When YCu in P6₃/mmc (keeping the YPt lattice) is calculated with DFT-PBEsol, the magnetic moment is 0.00 μB per atom.

We ran TM on ordered Hf₀.₅Zr₀.₅Mn₂ in F4̄3m (uniaxially strained by +1% along [110]) and found that its magnetic moment is 0.51 μB per atom.

When AgRuAu₂ in I4̄m2 is calculated with HSE12s, the magnetic moment is 0.68 μB per atom.

We ran hybrid DFT (HSE06) on CoCu7 in Fm-3m (remark: not the ground state) and found that its magnetic moment is 0.26 μB per atom.

We ran r2SCAN+rVV10 on LiNiBr₄ in I4̄ (remark: not the ground state; doubtful: it relaxed to a cell whose proportions differ from the given one's by over 8%) and found that its magnetic moment is 0.50 μB per atom.

When Mn₂FeSi₃ in Cmmm is calculated with HSE12, the magnetic moment is 1.23 μB per atom.

We ran hybrid DFT (HSE06) on Ba₃Ti₂S₆ in I4/mmm (+1% (001) biaxial strain, out-of-plane dimension fixed) and found that its magnetic moment is 0.18 μB per atom.

We ran LDA (VWN) on Mn3Rh in Pm-3m (+2.25% biaxial strain in the (001) plane, other dimensions held) and found that its magnetic moment is 0.00 μB per atom.

Experiment gives HfCo2Sn (Fm-3m) a saturation moment per atom of 0.3875 μB. When Heusler HfCo₂Sn in Fm3̄m is calculated with MS2, the magnetic moment is 0.50 μB per atom.

As measured, HfCo2Al (Heusler) has a saturation moment per atom of 0.205 μB. When HfCo₂Al in I4/mmm is calculated with DFT (LDA), the magnetic moment is 0.19 μB per atom.

Experimentally, PtFe3 (Pm-3m) has a saturation moment per atom of 2.15 μB. When L12 PtFe₃ in Pm3̄m is calculated with DFT (r2SCAN), the magnetic moment is 2.35 μB per atom.

We ran r2SCAN+rVV10 on CaMgVI₆ in P312 ((0001) biaxial strain, ε = -1%) and found that its magnetic moment is 0.33 μB per atom.

We ran AM05+U on AcCuSeO₆ in P312 and found that its magnetic moment is 0.22 μB per atom.

We ran v2-sregTM on Mo₃PdSe₈ in R3̄ and found that its magnetic moment is 0.34 μB per atom.

When KErS₂ in R3̄m is calculated with MS-PBEl (remark: not the ground state), the magnetic moment is 0.75 μB per atom.

When MgCd₂Nd in Fm3̄m is calculated with r2SCAN-L, the magnetic moment is 0.91 μB per atom.

We ran rev-vdW-DF2 on SnFe₃Ge₂ in P6/mmm (uniaxially strained by -1% along [112̄0]) and found that its magnetic moment is 0.66 μB per atom.

We ran HSE03 on MnFe₂Ga₃ in Cmmm and found that its magnetic moment is 1.48 μB per atom.

We ran r2SCAN+rVV10 on CoMo₃ in Immm (uniaxial ε_[001] = +1%, ε⊥ = 0) and found that its magnetic moment is 0.54 μB per atom.

When VInF₃ in Pm3̄m is calculated with AM05, the magnetic moment is 0.00 μB per atom.

We ran r2SCAN+SOC on Mn₇Pd in Im3̄m and found that its magnetic moment is 3.51 μB per atom.

When MnFe2Al3 in P4/mmm (at 12 GPa) is calculated with rev-vdW-DF2, the magnetic moment is 0.50 μB per atom.

We ran DFT (r2SCAN) on SmAs2O4Br in P4/mmm and found that its magnetic moment is 0.62 μB per atom.

We ran DFT-PBEsol on CeSeH in P6₃/mmc and found that its magnetic moment is 0.33 μB per atom.

When CaCoF₆ in R3̄m (keeping the BaCoF₆ lattice) is calculated with mBEEF, the magnetic moment is 0.62 μB per atom.

We ran HSEsol on PrAuSn in P6₃mc (keeping the PrAuGe lattice) and found that its magnetic moment is 0.68 μB per atom.

When RuCoPbO6 in P312 (at 8 GPa) is calculated with LDA+U, the magnetic moment is 0.12 μB per atom.

When Ca₅VO₆ in C2/m (uniaxially strained by +2% along [010]) is calculated with AM05 (remark: not the ground state), the magnetic moment is 0.25 μB per atom.

We ran PBEsol+U on rutile VO₂ in P4₂/mnm and found that its magnetic moment is 0.33 μB per atom.

Experimentally, unstrained FeCo2Ge (Fm-3m) has a saturation moment per atom of 1.525 μB (polycrystal, magnetometry). We ran DFT (r2SCAN) on Heusler FeCo₂Ge (uniaxially strained by +0.8% along [111]) and found that its magnetic moment is 1.50 μB per atom.

When RbReCl₆ in R3̄ (keeping the CsReCl₆ lattice) is calculated with r2SCAN+D3(BJ)-ATM, the magnetic moment is 0.25 μB per atom.

When TiV₂Mn₃ in P4/mmm is calculated with DFT-PBEsol, the magnetic moment is 0.08 μB per atom.